Calculations on Pb3S2Se in P-3m1, #164 (under biaxial strain of -3% in the (0001) plane, other dimensions fixed) with PET-OMat-S (machine-learned potential) yield an energy difference ΔE with respect to the unstrained lattice of 17.82 meV/atom and a direction-averaged in-plane stress σip (positive for tension) of -3.653 GPa.
Calculations on wurtzite GaN ([0001] axis strained uniaxially by -1%) with Tersoff (force field) yield a volume per atom of 11 Å³ per atom. In experiments on unstrained GaN (P63mc), the volume is 11.52 Å³/atom (diffraction).